Simulation summary

formula, symmetry, system, theory, remark, result, lab value
Ga2Al2PAs3, Cm, -, GGA-PBEsol, -, volume 22.1 Å³ per atom, -
AlInSe2, Cm, +1% uniaxial deformation along [100], PBE+D3(BJ), doubtful, mean electron effective mass 0.29 electron masses, -
ScVAs2Br2, Pm, -, PBE+D3(BJ), doubtful, hole mass (harmonic mean over directions) 2.124 m_e, -
Rh4ScY3, Im-3m, -, PET-OMat-S (machine-learned potential), -, shear modulus (Hill average) 47.18 GPa; Young's modulus (Hill average) 124.1 GPa; elastic constant C11 194.7 GPa; elastic constant C12 70.57 GPa; elastic constant C44 39.24 GPa, -
ZrNb2N3, P-3m1, at 8 GPa, GGA-PBE, -, density of states within about 0.2 eV of the Fermi level 0.394 states/eV per atom, -
PbGeSe3, P3m1, +3% biaxial strain in the (0001) plane, r2SCAN+rVV10, doubtful: it relaxed to a cell whose proportions differ from the given one's by over 8%, "density of states within about 0.2 eV of the Fermi level 0.333 states/eV per atom; energy relative to the unstrained cell 9.017 meV/atom; mean in-plane stress, positive in tension 1.779 GPa", -
ZrRu2PbO6, P4/mmm, -, HSE, -, largest spin moment on one atom 0.642 μB, -
NbTaZrN3, Amm2, +0.75% uniaxial deformation along [100], GGA-PBE, -, calculated band gap 0.00 eV, -
Ni7Lu4Ge6, Im-3m, -, GGA-PBE, -, largest spin moment on one atom 0.000 μB, -
Bi2Pd2Ba, P4/mmm, -, rev-vdW-DF2, without LO-TO splitting, highest zone-center phonon frequency 152 cm⁻¹, -
titanium orthosilicate, Pmc2_1, -, MACE-MPA-0 (machine-learned potential), -, formation energy -3.05 eV per atom, -
NbVC2, P-6m2, -, rSCAN, -, density of states within about 0.2 eV of the Fermi level 0.568 states/eV per atom; mean Fermi velocity 4.508 10⁵ m/s, -
MnPbSe2, I4_1/amd, -, SevenNet-0 (machine-learned potential), -, shear modulus (Hill average) 25.98 GPa; Young's modulus (Hill average) 69.02 GPa; Poisson's ratio (Hill average) 0.329; longitudinal speed of sound in a polycrystal 3.800 km/s; transverse speed of sound in a polycrystal 1.920 km/s; elastic Debye temperature 219.9 K, -
Ag5FI4, I4/mmm, -, PET-MAD-S 1.6 (machine-learned potential), -, formation energy -0.47 eV per atom, -
wurtzite AlP, P63mc, -2.4% biaxial strain in the (11-20) plane, WC, -, "hole mass (harmonic mean over directions) 0.386 m_e; energy relative to the unstrained cell 12.34 meV/atom; mean in-plane stress, positive in tension -3.952 GPa", -
CoFe2, R32, -, GGA-PBEsol, -, volume 9.8 Å³ per atom, -
Cu5YBa2S6, C2/m, -, HSE, -, calculated band gap 1.91 eV, -
NbTaIn2P4Cl4, -, nanosheet, DFT-LDA, doubtful, electron affinity 5.99 eV, -
TaFeCa2O6, P4/mmm, -, GGA-PBE, -, net magnetic moment 0.35 μB per atom, -
SnSi4Ge5, R3m, "biaxial ε∥ = -3%, (0001) plane", DFT-LDA, -, density of states within about 0.2 eV of the Fermi level 0.101 states/eV per atom, -
manganese thiochromite, C2/m, -1.2% uniaxial deformation along [010], revTPSS, -, largest spin moment on one atom 3.808 μB, "unstrained MnCr2S4 (Fd-3m): ordered moment = 4.7 μB (for Mn, at 4.2 K, by neutron diffraction)"
rhombohedral potassium niobate, R3m, "-2.4% uniaxial deformation along [11-20], cell otherwise fixed", PET-OMAD-S (machine-learned potential), -, "energy relative to the unstrained cell 5.466 meV/atom; uniaxial stress, positive in tension -5.907 GPa", -
TlAu2Y, Fm-3m, -, WC, -, density of states within about 0.2 eV of the Fermi level 0.451 states/eV per atom; mean Fermi velocity 8.460 10⁵ m/s, -
KAg2AsO4, I-42m, +1.5% uniaxial strain along [110], GGA-PBE, -, mean transverse strain -0.691 %, -